Hf₂RhAu₃ (space group P4mm, #99) (-0.5% uniaxial deformation along [110]) was studied in TM, where its V/N equals 17 Å³ per atom.
MgHfGa6 (space group P4/mmm) was studied in PBEsol, where its single-crystal elastic constant C33 equals 137.3 GPa, its single-crystal elastic constant C44 equals 35.73 GPa, its νH equals 0.309, its longitudinal wave speed cL in a polycrystal equals 4.115 km/s, its polycrystalline transverse sound velocity equals 2.164 km/s and its Debye temperature from elastic constants equals 280.9 K.
CuAl5 (space group C2/m) was studied in r2SCAN, where its average nearest-neighbor distance at the 12-coordinate Cu site equals 2.768 Å.
tetragonal yttrium disilicide was studied in r2SCAN, where its mean density of states in a window of roughly ±0.2 eV centred on EF equals 0.404 states/eV per atom.
In experiments on V2O5 (orthorhombic Pmmn) at ambient pressure, the optical gap is 2.08 eV (powder, 300 K, UV-vis diffuse reflectance). divanadium pentoxide (space group P-1, #2) (at 6 gigapascals) was studied in GW (G0W0@HSE06), where its calculated electronic band gap equals 3.3 eV.
YInF₆ (space group Fm-3m, #225) was studied in PBEsol, where its conduction-band effective mass equals 0.67 m0.
Within PBEsol, RbNiSbF6 (space group P3) is found to have a V/N of 17 Å³ per atom.
Within MS2, Cd₂MnI₂Cl₄ (space group C2/m, #12) is found to have a calculated electronic band gap of 2.5 eV.
SrMg₅Bi₄ (space group P-3m1, #164) was studied in PBEsol, where its V/N equals 29 Å³ per atom.
Within LDA, Al₄NP₂Bi (space group P-4m2, #115) is found to have a V/N of 19 Å³ per atom.
Within mBEEF, CoNi₅ (space group P4/mmm, #123) is found to have a magnetic moment of 0.9 μ_B/atom.
Within r2SCAN+rVV10, TiMn₂Ga (space group Fm-3m, #225) (remark: doubtful) is found to have a mean density of states in a window of roughly ±0.2 eV centred on EF of 0.721 states/eV per atom, an average vF of 4.092 10⁵ m/s, a spin polarization near the Fermi level of -24.77 % and a maximum atom-resolved spin moment of 3.186 μ_B.